Computed values

* ZrPt₂SSe₅ (space group P3m1, No. 156), +2.25% axial strain along [0001] at fixed cross-section: GFN1-xTB (tight binding) (remark: doubtful: it relaxed to a cell whose proportions differ from the given one's by over 8%; without LO-TO splitting) ω_max(Γ) 258 cm^-1
* Sc₂GeTe (space group P6₃/mmc, No. 194), +3.6% axial strain along [112̄0] at fixed cross-section: r²SCAN (remark: without LO-TO splitting) ω_max(Γ) 260 cm^-1
* CdY₂Ag (space group P4/mmm, No. 123): PET-MAD-S 1.6 (machine-learned potential) (remark: without LO-TO splitting) ω_max(Γ) 156 cm^-1
* MgBe₅S₂Te₄ (space group P3m1, No. 156), uniaxial strain ε = -1.5% along [0001]: CHGNet 0.3.0+D3(BJ) (machine-learned potential) (remark: without LO-TO splitting) ω_max(Γ) 670 cm^-1
* SrNiZnGe₂ (space group I4mm, No. 107): PBEsol (remark: without LO-TO splitting) ω_max(Γ) 249 cm^-1
* Pb₇S₅SeTe (space group R3m, No. 160): MACE-MPA-0 (machine-learned potential) (remark: without LO-TO splitting) ω_max(Γ) 260 cm^-1
* Ga4Se3S (space group P63mc): rVV10 (remark: without LO-TO splitting) ω_max(Γ) 308 cm^-1 [experiment: Ga4Se3S (alloy, P-6m2): highest zone-centre phonon = 324.9 cm⁻¹ (300 K, Raman scattering)]
* Na3In3SeS5 (space group P31m), at 2 GPa: PBEsol (remark: without LO-TO splitting) ω_max(Γ) 284 cm^-1